Calculated properties

Crystal; Symmetry; Case; Method; Remark; Result; measured
δ′-NbN; P63/mmc; neutral Nb vacancy, 36-atom cell; r²SCAN+D3(BJ)-ATM; -; average DOS within approximately ±0.4 eV of the Fermi level 0.235 states/eV per atom; -
trigonal tellurium; -; (101̄1) facet, film thickness 8.4 Å; TPSS; doubtful: it includes the strain energy of another functional's geometry; surface formation energy 0.46 J/m²; -
platinum; -; Bᵢ[0] defect, 27-atom cell, chemical potentials of the pure elements; DFT-LDA; doubtful: it includes the strain energy of another functional's geometry; E_form -0.37 eV; -
fcc cobalt; -; -; GGA-PBE; -; "average DOS within approximately ±0.4 eV of the Fermi level 1.086 states/eV per atom; near-E_F spin polarization -65.00 %; maximum local spin moment 1.607 μ_B"; Co (cubic close-packed (fcc), nanocrystalline, Fm-3m): ordered moment = 1.8 μB (film, 21.6 nm, for Co, 300 K, SQUID magnetometry)
La2CoNi; R3m; (11-20) surface, 6.0 Å film; GGA-PBE; doubtful: the cell's symmetry or starting geometry may have kept it from a lower structure; "mean nearest-neighbour distance 2.430 angstrom; film thickness t from the outermost nuclear positions 4.342 angstrom; shortest interatomic distance d_min 2.221 angstrom"; -
Mg3CdH8; Cmmm; -; PBE+D3(BJ); -; electron band mass 0.37 m0; -
RuIr5; C2/m; (100) surface, 8.8 Å film; DFT-LDA; -; surface formation energy 2.86 J/m²; -
monoclinic ordered GeS₀.₂₅Te₀.₇₅; Cm; Br_S defect, 1-in-4 replacement; r²SCAN; -; "lattice constant a 12.07 angstrom; unit-cell edge length b 8.182 angstrom; lattice constant c 4.372 angstrom; average nearest-neighbor distance at the 3-coordinate dopant site 2.948 angstrom; ΔV_atom/V_atom 0.939 %"; -
orthorhombic Ti₃Ta₂Si₃; Ama2; -; PET-OMAD-S (machine-learned potential); -; "VRH shear modulus G 71.84 GPa; Young's modulus E in the Hill approximation 187.5 GPa; polycrystalline Poisson's ratio ν (Hill average) 0.305"; -
rhombohedral silver bismuth disulfide; R3̄m; V_Ag[0] defect, 28-atom cell, chemical potentials of the pure elements; GGA-PBEsol; -; E_form 0.18 eV; -
monoclinic ordered W₀.₅Mo₀.₅S₂; C2/m; two-dimensional (2D) nanosheet, 1 layer thick; vdW-DF-cx; -; ionization potential (IP) 5.78 eV; -
monoclinic In₅NP₂As₂; Cm; V_In[0] defect (site 5 of 5), 30-atom cell, chemical potentials of the pure elements; r²SCAN; -; E_form 4.18 eV; -
tetragonal NiCuAl₂; P4/mmm; -; PET-OMat-S (machine-learned potential); -; "VRH shear modulus G 55.81 GPa; Young's modulus E in the Hill approximation 147.4 GPa; stiffness matrix element C11 170.0 GPa; stiffness matrix element C12 123.2 GPa; stiffness matrix element C13 121.1 GPa; stiffness matrix element C33 163.5 GPa"; -
monoclinic Ca₂VN₃; C2/c; (001) facet, film thickness 17.2 Å; r²SCAN; -; surface formation energy 1.20 J/m²; -
ScAlBr2Cl4; P-1; -; GGA-PBE; -; average distance d_avg from Br to the 2 nearest atoms 2.586 angstrom; -
rhombohedral TaNbCN; R3m; Oᵢ[0] defect, 28-atom cell, chemical potentials of the pure elements; GGA-PBE; doubtful: it includes the strain energy of another functional's geometry; E_form 0.81 eV; -
rhombohedral scandium(III) oxide; R3̄c; (0001) facet, film thickness 7.1 Å; GGA-PBEsol; -; E_vac − E_CBM 3.56 eV; -
monoclinic ordered Mg₀.₅Cd₀.₅Cl₂; C2/m; -; PBEsol+D3; doubtful; hole eff. mass (directional harmonic avg.) 1.348 m0; -
ZrSnS₂Te₂; -; two-dimensional (2D) nanosheet; GGA-PBE; -; average DOS within approximately ±0.4 eV of the Fermi level 0.285 states/eV per atom; -
zinc-blende CdTe; F-43m; (110) surface, 11.4 Å film; rSCAN; -; ionization potential (IP) 5.54 eV; ionisation energy = 5.78 eV ((110) face)
rhombohedral MgCdSSe; R3m; (112̄0) facet, film thickness 6.2 Å; HSE; -; theoretical lowest direct bandgap 3.229 eV; -
orthorhombic perovskite strontium zirconium oxide; Pnma; (100) facet, film thickness 5.8 Å; GGA-PBEsol; -; ionization potential (IP) 5.09 eV; -
tetragonal zinc antimonite; P4₂/mbc; Sn_Sb defect, 1-in-8 replacement; MS2; -; "theoretical largest eigenvalue gap in the neighborhood of the Fermi level 1.414 eV; theoretical energy gap between occupied and unoccupied states 0.355 eV"; -
tetragonal molybdenum diarsenide; I4/mmm; (100) facet, film thickness 5.0 Å; MACE-MPA-0 (machine-learned potential); -; surface formation energy 0.89 J/m²; -